Calculated properties

According to r²SCAN, half-Heusler HfPtPb has a volume per atom of 22.1 Å³ per atom.

According to SOGGA, NbNiGe in P4/nmm has a volume per atom of 13.9 Å³ per atom.

According to PET-OMAD-S+D3(BJ) (machine-learned potential), alpha-PbO2 in Pbcn (-0.5% uniaxial strain along [100]) has a volume per atom of 13.5 Å³ per atom. As measured, unstrained PbO2 (Pbcn) has a volume of 13.49 Å³/atom (diffraction).

According to HSE, InGa₅AlSb₇ in R3m has a volume per atom of 29.8 Å³ per atom.